crystal & symmetry & case & functional & remark & result & experimental value \\
\hline
Sb2SSeTe & R3m, No. 160 & 2D form, 2 layers & DFT-LDA & - & calculated energy band gap 0.44 eV & - \\
rhombohedral elemental antimony & - & (0001) surface, 14.7 Å film & GGA-PBE & - & workfunction 4.25 eV & Sb (A7, R-3m): work function 4.56 eV (photoelectric) \\
scandium gallium nitride Sc2GaN3 & P-3m1, No. 164 & (10-10) surface, 10.8 Å film & GGA-PBE & - & EA 3.21 eV & - \\
PbCdSeTe & R3m & (11-20) surface, 6.5 Å film & DFT-LDA & - & EA 3.55 eV & - \\
TlAlPAs & P3m1, No. 156 & - & GGA-PBEsol & - & a-axis length 4.101 Å; cell parameter along the c axis 6.819 Å & - \\
cobalt metal & - & slab model of the (111) surface, about 8 Å thick & GGA-PBEsol & - & a-axis length 2.451 Å; mean NN distance 2.389 Å; thickness t measured between outermost atomic centres 5.902 Å & - \\
D019 Fe3Ga & P6_3/mmc, No. 194 & (0001) surface, 6.2 Å film & PW91 & - & mean density of states in a window of roughly ±0.2 eV centred on EF 0.974 states/eV per atom; spin polarization around the Fermi energy -57.60 %; maximum site-projected spin moment 2.490 μ_B & - \\
Cu4Mn2SiGeS8 & Pm, No. 6 & - & DFT-LDA & doubtful: it includes the strain energy of another functional's geometry & enthalpy of formation -0.51 eV atom⁻¹ & - \\
InGa2As2Sb & P3m1, No. 156 & Te substitutional on Sb, 1 in 4 & DFT-LDA & - & mean density of states in a window of roughly ±0.4 eV centred on EF 0.132 states/eV per atom & - \\
indium gallium aluminum arsenide In2GaAl2As5 & Cm, No. 8 & - & GGA-PBEsol & - & V/N 24.8 Å3/atom & - \\
titanium monosilicide & Cmmm, No. 65 & (010) surface, 4.1 Å film & PW91 & - & workfunction 3.65 eV & - \\
Nb2O5 & Pmmn & (010) surface, 12.8 Å film & r²SCAN & - & calculated direct band gap 2.649 eV & bulk Nb2O5 (orthorhombic T-phase, Pbam): band gap 3.42 eV (powder, UV-vis spectroscopy) \\
Pb4SnSeTe4 & Imm2, No. 44 & (100) surface, 9.1 Å film & CHGNet 0.3.0 (machine-learned potential) & - & surface formation energy 0.14 J m⁻² & - \\
yttrium magnesium zinc sulfide Y4MgZnS8 & F-43m, No. 216 & - & rev-vdW-DF2 & - & energy relative to the composition-weighted average of Y2ZnS4 and Y2MgS4 in their Fd-3m forms 1.240 meV atom⁻¹ & - \\
cesium potassium selenide CsKSe & F-43m, No. 216 & - & AM05 & doubtful & hole eff. mass (directional harmonic avg.) 2.148 m0 & - \\
indium aluminum nitride InAlN2 & I-42d, No. 122 & Hg substitutional on Al, 1 in 10 & GGA-PBEsol & - & total magnetic moment per cell 0.999 μ_B; maximum site-projected spin moment 0.112 μ_B & - \\
iron diantimonide & Pnnm, No. 58 & - & r²SCAN & doubtful: so small a gap may close between the k-points & calculated energy band gap 0.03 eV & band gap 0.03 eV (marcasite, electrical transport) \\
lutetium(III) fluoride & P-3m1, No. 164 & (10-10) surface, 13.4 Å film & HSE06@PBE & - & calculated direct band gap 9.737 eV & - \\
CSi3 & P3m1, No. 156 & - & r²SCAN & - & mean density of states in a window of roughly ±0.2 eV centred on EF 0.208 states/eV per atom; ⟨vF⟩ 5.414 10⁵ m/s & - \\
GeSiO4 & P-421m & (001) surface, 5.6 Å film & GGA-PBEsol & - & calculated energy band gap 2.91 eV & - \\
Ti5Si3C & P6_3/mcm, No. 193 & Zr substitutional on Ti (8-fold site), 1 in 20 & GGA-PBEsol & - & mean density of states in a window of roughly ±0.4 eV centred on EF 0.568 states/eV per atom & - \\
Cd4Se2STe & Amm2, No. 38 & - & GGA-PBE & - & mean bond length at the Se site for 4-fold coordination 2.697 Å & - \\
GaAlSbAs & R3m & - & PET-OMat-S (machine-learned potential) & - & V/N 26.7 Å3/atom & - \\
In3GaAl2N6 & P1 & P substituting for N (site 2 of 6), 1 in 12 & SCAN & - & calculated widest band gap in the vicinity of the Fermi level 0.367 eV; calculated gap between the highest occupied and lowest unoccupied levels 0.367 eV & - \\
titanium & P6/mmm, No. 191 & (10-10) surface, 18.5 Å film & rev-vdW-DF2 & - & mean density of states in a window of roughly ±0.2 eV centred on EF 1.151 states/eV per atom & - \\
Mg4CdS5 & I-4m2 & (100) surface, 4.0 Å film & PET-OMAD-S (machine-learned potential) & - & surface formation energy 0.50 J m⁻² & - \\
magnesium iron fluoride MgFeF4 & Cmmm, No. 65 & - & GGA-PBEsol & - & enthalpy of formation -2.68 eV atom⁻¹ & - \\
tungsten molybdenum silicide W2MoSi6 & C222, No. 21 & - & PET-OMAD-S (machine-learned potential) & - & polycrystalline shear modulus in the Voigt-Reuss-Hill approximation 134.9 GPa; Young's modulus (Voigt–Reuss–Hill average) 333.4 GPa; isotropic Poisson ratio (VRH) 0.236; polycrystalline longitudinal elastic wave velocity vl 6.668 km s⁻¹; isotropic aggregate VS 3.919 km s⁻¹; θD from elastic constants 546.1 K & - \\
cubic gallium mononitride & - & (110) surface, 7.9 Å film & GGA-PBEsol & - & surface formation energy 1.96 J m⁻² & - \\
elpasolite Cs2NaScF6 & Fm-3m, No. 225 & - & revPBE & - & V/N 19.1 Å3/atom & - \\
cadmium dichloride & R-3m, No. 166 & 2D form, 1 layer & PBE+D3 & - & EA 4.08 eV & - \\
wurtzite cadmium(II) telluride & - & (10-10) surface, 12.1 Å film & HSE06@PBE & - & ionization energy 5.73 eV & CdTe (phase not stated): ionisation energy 5.78 eV (p-type, quoted as hole affinity) \\